{"compound": "2H-AlCuO2", "lab value": "volume = 9.99 Å³/atom (diffraction)", "method": "GGA-PBEsol", "V/N [Å3/atom]": 9.9}
{"compound": "Cs2InRhTe2Se2", "space_group": "R-3m", "method": "r²SCAN", "V/N [Å3/atom]": 30.9}
{"compound": "barium zirconium phosphide BaZr5P6", "space_group": "P-3m1", "method": "r²SCAN", "V/N [Å3/atom]": 20.6}
{"compound": "PbTlTi2Hf4B10", "space_group": "Pmn21", "method": "r²SCAN", "V/N [Å3/atom]": 11.8}
{"compound": "yttrium hafnium oxide Y2Hf2O7", "space_group": "Ama2", "method": "HSE", "V/N [Å3/atom]": 12.8}
{"compound": "intermetallic GaSn2Bi", "space_group": "I-42d", "method": "r2SCAN+rVV10", "V/N [Å3/atom]": 33.3}
{"compound": "AgAl4O7", "space_group": "C2/m", "method": "GGA-PBEsol", "V/N [Å3/atom]": 10.4}
{"compound": "beryllium gallium tin phosphide BeGa2SnP4", "space_group": "I-4", "method": "r²SCAN", "V/N [Å3/atom]": 20.1}
{"compound": "orthorhombic PtGe", "lab value": "volume = 16.08 Å³/atom (diffraction)", "method": "r²SCAN", "V/N [Å3/atom]": 16.4}
{"compound": "InGa2O3N", "space_group": "C2/m", "method": "HSE", "V/N [Å3/atom]": 11.6}
{"compound": "lead aluminum sulfide PbAl2S3", "space_group": "P-3m1", "method": "r²SCAN", "V/N [Å3/atom]": 23.0}
{"compound": "Hf4SbN4Te", "space_group": "P2/m", "method": "r²SCAN", "V/N [Å3/atom]": 16.4}
{"compound": "SrThSb", "space_group": "P4/nmm", "method": "r2SCAN+rVV10", "V/N [Å3/atom]": 34.2}
{"compound": "GeAs2O7", "space_group": "Pnn2", "method": "r2SCAN+rVV10", "V/N [Å3/atom]": 12.7}
{"compound": "intermetallic SrLa3Al8", "space_group": "R3m", "method": "r²SCAN", "V/N [Å3/atom]": 22.6}
{"compound": "CaAs2O6", "space_group": "P-31m", "method": "r²SCAN", "V/N [Å3/atom]": 11.5}
{"compound": "cesium yttrium nitride CsY18N18", "space_group": "Cmmm", "system": "nonmagnetic calculation", "method": "r2SCAN+rVV10", "V/N [Å3/atom]": 16.9}
{"compound": "AlLaCaGeTe2", "space_group": "R-3m", "method": "r2SCAN+rVV10", "V/N [Å3/atom]": 30.2}
{"compound": "BiZnCl4", "space_group": "P4/nnc", "method": "r²SCAN", "V/N [Å3/atom]": 28.5}
{"compound": "sodium gallium oxide NaGa5O8", "space_group": "P4332", "method": "HSE", "V/N [Å3/atom]": 10.3}
{"compound": "intermetallic TiMnCo", "space_group": "Imma", "method": "r²SCAN", "V/N [Å3/atom]": 13.5}
{"compound": "intermetallic TiNiRh2", "space_group": "P42/mmc", "method": "r²SCAN", "V/N [Å3/atom]": 13.1}
{"compound": "ordered Sr2Ge0.5Si0.5", "space_group": "P4/mmm", "method": "r²SCAN", "V/N [Å3/atom]": 37.1}
{"compound": "ScCo4B4", "space_group": "P42/nmc", "method": "r²SCAN", "V/N [Å3/atom]": 9.2}